DFT results

crystal	symmetry	system	measured	method	average volume per atom [Å^3/atom]
ferroelectric cesium dihydrogen arsenate	-	-	volume 15.72 Å³/atom (diffraction)	r²SCAN+rVV10	15.5
CsLiLa2S4	Cmcm	-	-	r²SCAN+rVV10	27.8
Ca$_{3}$Pd$_{4}$P$_{4}$	Pmmm	-	-	DFT-r2SCAN	18.2
Ti$_{4}$N	Cmmm	-	-	DFT-r2SCAN	14.6
potassium pentafluoroantimonate(III)	Cmcm	-	volume 17.31 Å³/atom (diffraction)	DFT-r2SCAN	16.9
LaPdAu	Cmcm	-	-	DFT-r2SCAN	23.0
Co$_{3}$PdTe$_{8}$	P2/m	-	-	r²SCAN+rVV10	23.0
ZrMoN$_{2}$	P4/mmm	without spin polarization	-	DFT-r2SCAN	11.1
Rb$_{2}$SiI$_{6}$	Fm-3m	-	-	r²SCAN+rVV10	39.0
TiSe	P-6m2	-	TiSe (P63/mmc): volume 17.06 Å³/atom (diffraction)	DFT-r2SCAN	17.1
K-phase YSiO2N	C2/c	-	volume 12.93 Å³/atom (296 K, diffraction)	DFT-r2SCAN	13.0
Sr$_{3}$AsP$_{2}$	P-62m	-	-	DFT-r2SCAN	29.4
Al$_{2}$SiTe	P-3m1	-	-	DFT-r2SCAN	26.7
ruthenium(IV) oxide	P4$_{2}$/mnm	-	volume 10.46 Å³/atom (diffraction)	DFT-r2SCAN	10.5
K$_{2}$PtAs$_{2}$	Cmcm	-	-	r²SCANh	28.2
Zn$_{2}$SnSiAs$_{4}$	I-4	-	-	DFT-r2SCAN	23.3
MnFe3O5	Cmcm	-	-	r²SCAN+U	10.2
LiSi$_{3}$P$_{3}$	Pmc2$_{1}$	-	-	DFT-r2SCAN	19.5
C15 YFe2	Fd-3m	-	-	DFT-r2SCAN	16.6
Ag$_{2}$GeTeS$_{2}$	Imm2	-	-	DFT-r2SCAN	25.3
In2Ga4O9	P-1	-	-	DFT-r2SCAN	11.7
NaBaAs$_{3}$O$_{9}$·3H$_{2}$O	P-1	-	-	r²SCAN0	12.9
scheelite-type BaMoO4	I41/a	-	volume 16.67 Å³/atom (298 K, diffraction)	r²SCAN+U	16.8
Pt$_{2}$HfSi	Pnma	-	-	DFT-r2SCAN	15.9
K2Na2ZnP2	R-3m	-	-	DFT-r2SCAN	29.5
chalcopyrite magnesium germanium arsenide	-	-	-	r²SCAN+rVV10	24.4
diiron silicide	P-3m1	-	-	DFT-r2SCAN	10.6
Magnéli phase V$_{5}$O$_{9}$	-	-	volume 10.09 Å³/atom (diffraction)	DFT-HSE06	10.1
NaClF4	I4/mcm	-	-	DFT-r2SCAN	13.2
Bi$_{4}$GeTe$_{7}$	P-3m1	-	-	r²SCAN+rVV10	33.5
aluminum monotelluride	Fm-3m	-	-	vdW-DF-cx	24.6
Mg$_{6}$Ni	P-1	-	-	DFT-r2SCAN	19.6